At the vdW-DF level, the P(S) defect (site 1 of 3) in ZnCd4S3Se2 in Cm (site fraction 1/9) (remark: doubtful) shows a total spin moment per cell of 0.356 μ_B and a largest local magnetic moment (spin contribution) of 0.107 μ_B.

At the PW91 level, the (11-20) surface of CoCu in P-6m2 (7.4 Å film) (remark: doubtful: it includes the strain energy of another functional's geometry) shows a γ_surf of 1.91 J m⁻².

According to WC, the (110) surface plane of PdCoFe2 in P4/mmm (film 7.8 angstroms in thickness) has a calculated electronic band gap of 0.00 eV.

According to optB88-vdW, a nanosheet of SnGe3S2Se2 in Pm (1-layer slab) (remark: doubtful) has an EA of 3.61 eV.

Experimentally, Pd (Fm-3m) has a work function of 4.99 eV (value at 0 K, vacuum thermionic emission). According to rVV10, the (001) surface of Pd in Fm-3m (17.6 Å film) has a workfunction of 5.39 eV.

According to MACE-MPA-0 (machine-learned potential), TiIrO4 in Cmmm (remark: without LO-TO splitting) has a highest-frequency Γ mode without LO–TO splitting of 664 cm⁻¹.

According to DFT (PBE), the H(i)^{×} defect in SnGe4SiN8 in Pm (28 atoms per supercell, pure elements as reference) has an E_f of 0.98 eV.

According to DFT (PBE), the O(N) defect (next to 4 Hf and 2 Ti) in TiHf3N4 in Pm-3m (site fraction 1/16) has a substitution energy E_sub of -1.38 eV.

At the DFT (PBEsol) level, the As(O) defect (6-fold site) in Ti2SrBaO6 in R3m (site fraction 1/18) shows a lattice parameter a of 5.641 angstrom, a cell parameter along the c axis of 14.11 angstrom, an average nearest-neighbor distance at the 2-coordinate dopant site of 2.433 angstrom and a change in cell volume per atom of 6.080 %.

According to MACE-MPA-0 (machine-learned potential), a neutral La vacancy in rock-salt LaSb in Fm-3m (32-atom cell, Sb-rich) has an E_f of 2.57 eV.

According to DFT (PBEsol), BiSc3O4Se2 in Amm2 has a harmonic mean of the directional hole effective masses of 0.766 m_0 and a largest normal-mode wavenumber at the simulation cell's Brillouin-zone center of 641.6 cm⁻¹.

According to PBEsol+D3, the (11-20) surface plane of Cd4MgSe5 in R3m (film 4.4 angstroms in thickness) has a calculated electronic band gap of 2.29 eV.

At the DFT (PBE) level, Ba2SrZr3O9 in P-3m1 shows a formation energy of -3.29 eV per atom.

As measured, Pt3Mn (Pm-3m) has a saturation moment per atom of 1.01 μB (Cu3Au type, 0 K, ordered state). According to DFT-LDA, L12 Pt3Mn has a total magnetic moment per atom of 1.02 μ_B/atom.

According to r2SCAN meta-GGA, the (010) surface plane of BiInAg in Imm2 (film 8.4 angstroms in thickness) has a density of states within about 0.2 eV of the Fermi energy of 0.521 states/eV per atom.

According to DFT (PBE), the (110) surface plane of body-centered cubic K (film 7.5 angstroms in thickness) has an average distance from each atom to its closest neighbor of 4.539 angstrom, a height difference between the highest and lowest nuclei in the film of 3.729 angstrom and a shortest interatomic distance d_min of 4.539 angstrom.

According to DFT-LDA, Ti3ZrSi4 in Pm has a formation energy of -0.89 eV per atom.

At the WC level, the (11-20) surface plane of 2H-AlCuO2 in P6_3/mmc (film 4.3 angstroms in thickness) (remark: doubtful: it includes the strain energy of another functional's geometry) shows a γ_surf of 1.84 J m⁻².

According to DFT (PBEsol), the (11-20) surface plane of InCsO2 in P6_3/mmc (film 6.8 angstroms in thickness) has an average distance from each atom to its closest neighbor of 2.276 angstrom, a height difference between the highest and lowest nuclei in the film of 6.982 angstrom and a shortest interatomic distance d_min of 2.065 angstrom.

According to PBEsol+SOC, a (100) film of Pt2GeSi (about 7 Å thick ({110} on the underlying tetragonal axes)) has a calculated electronic band gap of 0.00 eV.

At the MACE-MPA-0 (machine-learned potential) level, In4AsPO10 in P1 shows a formation energy of -1.78 eV per atom.

At the HSE06+D3(BJ) level, the (10-10) surface plane of α-PbMgNa2 (film 4.5 angstroms in thickness) shows an ionization potential (IP) of 2.89 eV.

According to DFT (PBEsol), W3Nb in P4/mmm has a bulk elastic modulus of 288 GPa.

At the rev-vdW-DF2 level, a nanosheet of orthorhombic GeS (layer count 4) shows an average distance from each atom to its closest neighbor of 2.443 angstrom, a vertical height h between the lowest and highest atoms of 18.39 angstrom and an average interlayer spacing of 5.258 angstrom.

Experimentally, bulk SiO2 (P42/mnm) has an optical gap of 8.75 eV (single crystal, 290 K, optical absorption threshold). According to DFT-LDA, the (0001) surface of alpha-quartz SiO2 in P3121 (5.5 Å film) has a calculated Eg^dir of 3.729 eV.

At the PBE+D3(BJ) level, a nanosheet of TiSSe in P3m1 (1-layer slab) shows a cleavage energy Ecl of 0.54 J m⁻².

When PbMo0.5W0.5O4 (alloy, tungstenian wulfenite (chillagite), I41/a) is measured, the density is 7.5 g/cm³ (single crystal, natural mineral, specific gravity, W:Mo about 1:1). At the DFT (PBE) level, WMoPb2O8 in I-4 shows a density of 7.280 g/cc, an average distance from each atom to its closest neighbor of 1.937 angstrom, a lattice parameter a of 5.524 angstrom, a cell parameter along the c axis of 12.29 angstrom, a mean nearest-neighbour (NN) distance of tungsten for a coordination number of 4 of 1.799 angstrom and a mean nearest-neighbour (NN) distance of molybdenum for a coordination number of 4 of 1.787 angstrom.

In the lab, the (111) surface of Cu2O (Pn-3m) shows an ionisation energy of 5.78 eV ((111) face, 90 K, 6 eV laser photoemission). At the HSE03 level, the (111) surface plane of cuprite Cu2O (film 9.8 angstroms in thickness) shows an ionization potential (IP) of 5.58 eV.

At the r2SCAN+rVV10 level, a sheet of TaTi2Se6 in C2/m (2 layers) shows a calculated electronic band gap of 0.00 eV.

At the DFT (PBEsol) level, the Sc(Hf) defect in HfZrO4 in P-4m2 (site fraction 1/4) shows a lattice parameter a of 3.590 angstrom, a cell parameter along the c axis of 5.111 angstrom, an average nearest-neighbor distance at the 4-coordinate dopant site of 2.096 angstrom and a change in cell volume per atom of 0.324 %.

According to DFT (PBE), Cd6Hg2MgZnSe10 in P1 (remark: doubtful: it includes the strain energy of another functional's geometry) has a formation energy of -0.60 eV per atom.

According to r2SCAN meta-GGA, a slab cut parallel to the (11-20) plane of NbTaC (thickness ≈ 9 Å, V substituted for the outermost Ta) (remark: doubtful) has a workfunction of 3.47 eV.